Computed values

According to r²SCAN, KPN2 (space group #122) has an average partial charge on potassium by Bader partitioning of 0.81 e, an average partial charge on phosphorus by Bader partitioning of 3.65 e and an average partial charge on nitrogen by Bader partitioning of -2.23 e. According to r²SCAN, CaAg5Ga7 (space group #44) has a distance between nearest gallium atoms of 2.60 Å, a closest Ag–Ga contact distance of 2.67 Å and a closest Ca–Ga contact distance of 3.20 Å. At the r²SCAN level, CoV2S4 (space group C2/m) shows a Co atomic magnetic moment μ(Co) of -2.25 Bohr magnetons and a V atomic magnetic moment μ(V) of 1.56 Bohr magnetons. According to r²SCAN, TiNi3 (space group #194) has an enthalpy of formation of -0.45 eV atom⁻¹. Experiment gives TiNi3 (hexagonal, P63/mmc) a formation enthalpy of -33.5 kcal/mol (298 K). According to r²SCAN, La6MgGe2 (space group #71) has a volume of 32.5 Å³/atom. At the r²SCAN level, TiCu2Au3 (space group #123) shows a position of the reflectivity dip of 460 nm and a reflectance at the dip of 54 %. According to r2SCAN+U, MnVO3 (space group P-1) has a Bader volume averaged over Mn sites of 9.6 Å³, a Bader volume averaged over V sites of 7.0 Å³ and a Bader volume averaged over O sites of 12.1 Å³. According to r²SCAN, VCr2Ir5 (space group #71) has a net spin moment of 0.09 μB/atom. According to r²SCAN, TlAsF6 (thallium hexafluoroarsenate) (space group #148) has a density of states effective mass for electrons of 2.0 m_e, an effective density of states in the conduction band at room temperature of 7e+19 cm^-3, a splitting between the lowest and second-lowest conduction bands of 2.25 eV, a hole effective mass mh* of 4.0 m_e, a m*_DOS,h of 13 m_e and an effective density of states at the valence band edge at room temperature of 1.2e+21 cm^-3. According to r²SCAN, SrCu2Zn9 (space group I41/amd) has a product of resistivity and electron mean free path along the least favourable axis of 26.8 ×10⁻¹⁶ Ω m². According to r2SCAN+rVV10, Cs2P3 (space group Fmmm) has a volume of 35.0 Å³/atom. In the lab, it shows a volume of 35.29 Å³/atom (diffraction). At the r²SCAN level, NbNi2Ru (space group P4/mmm) shows a volume of 12.9 Å³/atom. At the r2SCAN+rVV10 level, C8H12BClN4Se2Zn (space group #2) shows an enthalpy of formation of -0.17 eV atom⁻¹. At the r²SCAN level, SrFe2AsP (space group I4mm) shows a normalized volume derivative of the magnetic moment, (V/M)(dM/dV) of 0.73 and a B of 61.6 GPa. According to GW (G0W0 from r2SCAN), Bi4O7 (space group #2) has a calculated bandgap of 2.39 eV. In experiments on it, the band gap is 1.82 eV (powder, UV-vis diffuse reflectance). According to r²SCAN, ordered Ba0.6Sr0.4 (space group #166) has a bare plasma frequency ωpl of 1.28 eV, a root-mean-square Fermi velocity of 1.94 ×10⁵ m/s, an electrical resistivity times electron MFP of 66.7 ×10⁻¹⁶ Ω m², a min. plasma freq. of 0.39 eV, an ωp,max of 1.54 eV and a ρλ along the most favorable axis of 46.6 ×10⁻¹⁶ Ω m².